Calculated properties

We ran SevenNet-l3i5 (machine-learned potential) on monoclinic CrMoN₂ (space group Cm, monoclinic) and found that its volume is 9.3 Å³/atom.
When rhombohedral PbBi₂ZrO₆ (space group R3, rhombohedral) (R3-ordered, unlike-pair fraction 20%) is calculated with DFT (PBE) (remark: doubtful: it includes the strain energy of another functional's geometry), the energy of formation is -1.74 eV/atom.
When rhombohedral Sr₂NI (space group R3̄m, rhombohedral) is calculated with DFT-LDA (remark: doubtful: it includes the strain energy of another functional's geometry), the energy of formation is -1.45 eV/atom.
When monoclinic PtNi₃Ge₂Si₂ (space group Pm, monoclinic) is calculated with MACE-MPA-0 (machine-learned potential), the lowest optical phonon at the zone centre (negative if imaginary) is 94.19 cm⁻¹.
We ran r2SCAN meta-GGA on cubic MnN (space group Fm3̄m, cubic) and found that its net moment is 1.82 μB/atom.
When hexagonal Li₆PBi (space group P6̄m2, hexagonal) (biaxially strained by +1.5% in the (0001) plane) is calculated with PBE+D3(BJ) (remark: without LO-TO splitting), the top optical phonon is 507 cm-1.
We ran PBE+D3(BJ) on monoclinic ordered TaS₀.₇₅Se₁.₂₅ (space group Pm, monoclinic) (+1% (001) biaxial strain, out-of-plane dimension fixed) and found that its mean distance to the nearest neighbour is 2.523 Å, its shortest distance from S to its first shell of neighbours is 2.459 Å and its longest distance from S to its first shell of neighbours is 2.490 Å.
When monoclinic Ga₆SbBi₅ (space group Cm, monoclinic) is calculated with BLYP, the energy of formation is -0.12 eV/atom.
We ran DFT (PBEsol) on trigonal ordered Ge₀.₂₅Si₀.₇₅ (space group P3m1, trigonal) (under an applied pressure of 2 GPa) (remark: doubtful: the gap is so narrow that the bands may be inverted) and found that its mean electron mass is 0.27 m_e.
We ran DFT (PBE) on trigonal ordered In₀.₇₅Ga₀.₂₅N (space group P3m1, trigonal) and found that its lattice constant a is 3.493 Å, its lattice constant c is 11.37 Å, its density is 6.498 g/cm³, its mean distance to the nearest neighbour is 2.098 Å, its shortest distance from N to its first shell of neighbours is 1.952 Å and its longest distance from N to its first shell of neighbours is 2.204 Å.
We ran rev-vdW-DF2 on Ga2AlBN4 (space group Cm) and found that its mean electron mass is 0.29 m_e.
When tetragonal Ni₃Cu₄ (space group I4/mmm, tetragonal) is calculated with EAM (force field), the volume is 11.4 Å³/atom.
When orthorhombic Mg₂CdO₃ (space group Immm, orthorhombic) (same cell size and shape as Mg₂ZnO₃) is calculated with DFT (PBE), the mean distance to the nearest neighbour is 2.056 Å and the mean distance from the Cd site to its 6 nearest neighbours is 2.226 Å.
We ran TPSS on HfMoN2 (space group P-6m2) (remark: doubtful: it includes the strain energy of another functional's geometry) and found that its energy of formation is -0.91 eV/atom.
We ran PET-OMat-S (machine-learned potential) on tetragonal WTeMo₂O₁₂ (space group P4, tetragonal) (biaxially strained by -0.75% in the (100) plane) and found that its energy relative to the unstrained cell is 1.367 meV/atom and its mean in-plane stress, positive in tension is -2.163 GPa.
When a sheet of AlPN2 (-0.8% biaxial strain in its plane) is calculated with DFT (PBE), the mean electron mass is 0.31 m_e.
We ran DFT (PBEsol) on hexagonal ordered YIn₀.₅Ga₀.₅O₃ (space group P6̄m2, hexagonal) and found that its theoretical smallest direct gap is 2.614 eV.
When orthorhombic ordered Ta₀.₂₅Nb₀.₇₅C (space group Cmmm, orthorhombic) (biaxially strained by -1% in the (001) plane) is calculated with DFT (PBE), the theoretical band gap is 0.00 eV.
When wurtzite AlN (space group P63mc) (-0.8% uniaxial strain along [0001]) is calculated with PET-OMat-S (machine-learned potential), the volume is 10.6 Å³/atom. In experiments on unstrained AlN (P63mc), the volume is 10.43 Å³/atom (diffraction).
When trigonal BeZn₃S₄ (space group P3m1, trigonal) (biaxially strained by +1% in the (112̄0) plane) is calculated with DFT (PBEsol), the theoretical band gap is 2.43 eV.
We ran GW (G0W0@PBEsol) on tetragonal Au₂WS₄ (space group P4̄2m, tetragonal) and found that its theoretical smallest direct gap is 1.764 eV.
When Li2SbVO6 (space group R-3) is calculated with DFT-LDA, the hole mass (harmonic mean over directions) is 1.735 m_e.
When monoclinic Sn₂Sc₂Se₅ (space group Cm, monoclinic) is calculated with r2SCAN meta-GGA, the hole mass (harmonic mean over directions) is 0.541 m_e.
When AgAlTe2 (space group Amm2) is calculated with PBE+D3(BJ), the volume is 26.1 Å³/atom. Experimentally, AgAlTe2 (I-42d) has a volume of 29.31 Å³/atom (diffraction).
We ran r2SCAN meta-GGA on rhombohedral WF₃ (space group R3̄c, rhombohedral) and found that its density of states within about 0.2 eV of the Fermi level is 1.002 states/eV per atom.
We ran DFT (PBE) on Ga2AlP3 (space group I-4m2) (-1.5% biaxial strain in the (001) plane) and found that its energy relative to the unstrained cell is 4.063 meV/atom and its mean in-plane stress, positive in tension is -2.041 GPa.
When tetragonal ordered Sr₀.₅Ba₀.₅ZrO₃ (space group P4/mmm, tetragonal) (same cell size and shape as SrPbZr₂O₆) is calculated with PW91, the theoretical smallest direct gap is 3.546 eV.
When InGa4As5 (space group R3m) is calculated with DFT-LDA, the volume is 23.2 Å³/atom.
When tetragonal La₂TiRuO₆ (space group P4/mmm, tetragonal) is calculated with CHGNet 0.3.0 (machine-learned potential), the lowest optical phonon at the zone centre (negative if imaginary) is -248.5 cm⁻¹.
When orthorhombic Ag₅CuSn₂ (space group Immm, orthorhombic) (biaxially strained by +1.6% in the (010) plane) is calculated with DFT (PBE), the longest distance from Sn to its first shell of neighbours is 3.671 Å and the strain normal to the (010) plane is -1.694 %.
We ran DFT (PBEsol) on tetragonal PbSiGe₂ (space group P4̄m2, tetragonal) (-0.5% axial strain in the [110] direction) and found that its energy relative to the unstrained cell is 0.110 meV/atom and its uniaxial stress, positive in tension is -0.276 GPa.
We ran r2SCAN meta-GGA on tetragonal ordered Mg₀.₇₅Zn₀.₂₅S₀.₅Se₀.₅ (space group I4/mmm, tetragonal) (+2.25% axial strain in the [100] direction) and found that its hole mass (harmonic mean over directions) is 0.451 m_e.